Computed values

At the PET-OMat-S (machine-learned potential) level, rock salt LuN (biaxial ε∥ = -0.8%, (001) plane) shows a volume of 13.3 Å³/atom. As measured, unstrained LuN (Fm-3m) has a volume of 13.53 Å³/atom (diffraction).
According to MS2, Ag₂AuSn₃ (Fmm2) has a density of states within about 0.2 eV of the Fermi level of 0.337 states/eV per atom.